Simulation summary

| formula | space group | case | method | remark | result | observed |
|---|---|---|---|---|---|---|
| SnSiGe2 | Imm2 | (110) surface, 11.8 Å film, hydrogen-capped | HSE06 | - | VBM depth below vacuum 4.81 eV | - |
| ordered ZrSiTe0.5Se0.5 | No. 99 | Si-site Ge, 1 in 8 | HSE06 | - | density of states within about 0.4 eV of the Fermi energy 0.128 states/eV per atom | - |
| Ag1 Au1 Sc1 | No. 129 | - | r²SCAN+SOC | - | formation energy -0.64 eV per atom | - |
| Y3N2 | R-3m | (11-20) surface, 3.5 Å film | HSE06 | - | work function φ 2.93 eV | - |
| CdZn7Se2Te6 | Pmm2 | neutral Cu interstitial, 32-atom cell, from the pure elements | PBEsol | - | defect formation energy 2.06 eV | - |
| BaNi4O8 | R-3m | Mn substituting for Ni (site 1 of 2), 1 in 8 | HSE06 | doubtful: the cells may be in different spin or electronic states, so their differences needn't come from the stated change | largest single-site spin moment (m_max) 2.740 μ_B | - |
| zinc-blende CuI | - | (110)-oriented surface, 8.4 Å film | r2SCAN | - | theoretical E_gap 2.13 eV | bulk CuI (sphalerite, F-43m): band gap 3.06 eV (298 K) |
| As1 Cu3 S4 | No. 215 | As-site Ag, 1 in 4 | vdW-DF-cx | - | density of states within about 0.4 eV of the Fermi energy 0.526 states/eV per atom | - |
| In1 Pd2 Th2 | No. 127 | - | r²SCAN+D3(BJ)-ATM+SOC | - | density of states within about 0.2 eV of the Fermi energy 0.673 states/eV per atom | - |
| La1 Ru2 Sb2 | - | film, in (101) orientation,, about 8 Å thick (on the ordered crystal's own axes), with Bi for the outermost Sb | MS0 | - | theoretical E_gap 0.00 eV | - |
| In3Ga4AlAs8 | Cm | neutral In vacancy (site 2 of 3), 32-atom cell, from the pure elements | vdW-DF2 | doubtful: it includes the strain energy of another functional's geometry | defect formation energy 1.39 eV | - |
| scheelite-type ScVO4 | I41/a | Sb substituting for Sc, 1 in 4 | HSE12 | - | theoretical largest Eg near the Fermi energy 2.995 eV; theoretical HOMO-LUMO energy gap ΔEHL 2.995 eV | undoped ScVO4 (I41/amd): optical gap 3.49 eV (77 K, lowest band of the luminescence excitation spectrum) |
| zinc-blende AlAs | F-43m | neutral As interstitial, 32-atom cell | r2SCAN | - | total spin magnetic moment of the cell 0.926 μ_B; largest single-site spin moment (m_max) 0.147 μ_B | - |
| Cu3 Nb2 O8 | No. 2 | (001)-oriented surface, 11.5 Å film | r2SCAN | not the ground state | largest single-site spin moment (m_max) 0.681 μ_B | - |
| Al2 Ga1 Ni4 Y1 | No. 166 | (11-20)-oriented surface, 8.0 Å film | HISS | - | density of states within about 0.2 eV of the Fermi energy 0.382 states/eV per atom | - |
| GaAlSb2 | Pca21 | (110) surface, 10.6 Å film | HSEsol | - | VBM depth below vacuum 4.62 eV | - |